Calculations on a substitutional vanadium impurity at the tantalum site (site 2 of 2) in WTa3N4 (space group P-6m2) (substituted fraction x = 1/12) with r²SCAN yield a substitutional energy of -0.06 eV. Calculations on tetragonal SrHfO3 (space group I4/mcm) with PBE yield a ΔHf of -3.40 eV per atom. In experiments on SrHfO3 (Pnma), the formation enthalpy is -1784 kJ/mol (298 K, Kubaschewski's thermochemical tables).